DFT results

| Formula | Symmetry | Case | Method | Remark | Result | measured |
|---|---|---|---|---|---|---|
| tetragonal Ca2 La1 Na1 O12 Ti4 | P-42m | +1.6% biaxial strain parallel to (100), zero out-of-plane strain | PBE | - | hole effective mass (harmonic mean over directions) 1.861 mₑ; E(ε) − E(0) 7.584 meV per atom; avg. in-plane stress (+ = tension) 6.258 GPa | - |
| B1 MgSe | - | - | PBE | without LO-TO splitting | highest Γ-point phonon frequency 173 cm-1 | - |
| alpha-V2O5 | Pmmn | - | r²SCAN+D3(BJ)-ATM | - | cell volume per atom 12.5 Å³ per atom | volume 12.65 Å³/atom (diffraction) |
| rhombohedral As1 Li2 Nb1 O6 | R3 | +3% strain applied along the [0001] axis | PBEsol | - | mean lateral strain ε_lat -0.152 % | - |
| orthorhombic As4 B3 Ga1 | Pmm2 | - | PBEsol | - | B0 116 GPa | - |
| CsCl-type YRh | - | 4 GPa | LDA | doubtful | average DOS within approximately ±0.2 eV of the Fermi level 0.508 states/eV per atom; mean carrier speed at the Fermi energy 4.925 10⁵ m/s | - |
| hexagonal ordered Si0.25Ge0.75 | P-6m2 | -1% strain applied along the [1-100] axis | B3PW91 | - | calculated Eg^dir 1.379 eV | - |
| monoclinic Nb1 O5 Ta1 | Pm | - | optB88-vdW | doubtful | electron effective mass m* 0.68 mₑ | - |
| cubic Cs2 Cu1 F6 | Fm-3m | under biaxial strain of -4.5% in the (001) plane | PW91 | - | cell volume per atom 19.6 Å³ per atom | unstrained Cs2 Cu1 F6 (Fm-3m): volume 19.41 Å³/atom (diffraction) |
| rhombohedral Ge1 Mg2 O6 Sn1 | R3 | - | PBEsol | - | calculated Eg^dir 3.627 eV | - |
| tetragonal Al8 Co4 Hf1 | I4/mmm | under biaxial strain of +4.5% in the (110) plane | PBEsol | - | strain along the (110) plane normal -2.553 % | - |
| YCd2 | P6/mmm | +3% biaxial strain in the (11-20) plane | PET-MAD-S 1.6 (machine-learned potential) | - | cell volume per atom 25.1 Å³ per atom | unstrained YCd2 (P-3m1): volume 24.09 Å³/atom (diffraction) |
| zincblende Si0.5Ge0.5 | F-43m | - | HSE06 | - | calculated band gap Eg 1.15 eV | Si0.5Ge0.5 (alloy, amorphous): optical gap 1.45 eV (film, hydrogenated a-Si,Ge:H, about 50 at.% Ge, glow discharge, Tauc plot) |
| spinel CdCr2S4 | Fd-3m | FM state | PBEsol | doubtful: it includes the strain energy of another functional's geometry | formation energy -0.72 eV/atom | - |
| trigonal C1 Pt1 Si1 Sn1 | P3m1 | cell parameters taken from PbSiCSn | rev-vdW-DF2 | - | mean distance to the closest neighbouring atom 2.142 angstrom; average Pt-site bond length (first coordination sphere) 2.897 angstrom | - |
| orthorhombic As2 B5 Sb3 | Imm2 | - | PBEsol | - | hole effective mass (harmonic mean over directions) 0.231 mₑ | - |